GGA-PBE run on La4Mg3Zn (Im-3m) finished: DOS within ~0.4 eV of EF = 1.017 states/eV per atom
GGA-PBEsol run on high-temperature clinoenstatite (MgSiO3), (001)-oriented surface, 9.8 Å film finished: electron affinity χ = 3.14 eV
HSE06@PBE run on CaSnF6 (R-3) finished: calculated widest band gap in the vicinity of the Fermi level = 7.729 eV, calculated gap between the highest occupied and lowest unoccupied levels = 7.729 eV
GGA-PBEsol run on Cs2AgInBr3Cl3 (Fmm2) finished: volume per atom = 30.2 Å^3/atom
LDA run on In3AlN4 (Cm) finished: volume per atom = 13.8 Å^3/atom
GGA-PBE run on HfSnSi2O8 (I-4m2) (remark: doubtful: it includes the strain energy of another functional's geometry) finished: enthalpy of formation = -2.61 eV atom⁻¹
GGA-PBEsol run on TiNbO4 (Cmmm) finished: enthalpy of formation = -2.89 eV atom⁻¹
GGA-PBEsol run on Mg2CdZnS4 (Pm) finished: a-axis length = 6.874 Å, length of lattice vector b = 3.968 Å, lattice parameter c = 6.914 Å, density = 3.317 g cm⁻³, average nearest-neighbour interatomic distance = 2.392 Å, average nearest-neighbor distance around Cd (CN = 4) = 2.509 Å
LDA run on PbSnO2 (P4mm), sheet, 1 layer (remark: doubtful: it includes the strain energy of another functional's geometry) finished: enthalpy of formation = -1.32 eV atom⁻¹
MACE-MPA-0 (machine-learned potential) run on Ga4AlPAs4 (Imm2) finished: enthalpy of formation = -0.40 eV atom⁻¹
LDA run on InGaAl4As6 (P2), S on the As site (SAs) (next to 4 Al), 1 in 12 (remark: doubtful) finished: total spin magnetic moment of the cell = 0.000 Bohr magnetons, maximum spin magnetic moment on a single atom = 0.000 Bohr magnetons
GGA-PBE run on In2PAs (P-4m2), neutral In vacancy (VIn), 32-atom cell (remark: doubtful: the moment doesn't fit the electron count, so bands are partly filled on this k-mesh) finished: total spin magnetic moment of the cell = 1.889 Bohr magnetons, maximum spin magnetic moment on a single atom = 0.160 Bohr magnetons
GGA-PBEsol run on cuprite (Cu2O), (111)-oriented surface, 7.3 Å film finished: IP = 4.87 eV; vs experiment: ionisation energy = 5.78 eV ((111) face, 90 K, 6 eV laser photoemission)
GGA-PBEsol run on Al3NPAs(11-20) surface (P3m1), 5.5 Å film finished: calculated minimum direct energy gap = 0.637 eV
GGA-PBE run on ZrTiSi2, (010) film, about 14 Å thick (on the ordered crystal's own axes) finished: WF = 2.62 eV
LDA run on Si2CGe (P3m1), B on the C site (BC) (site 2 of 2), 12.5% B finished: DOS within ~0.4 eV of EF = 0.120 states/eV per atom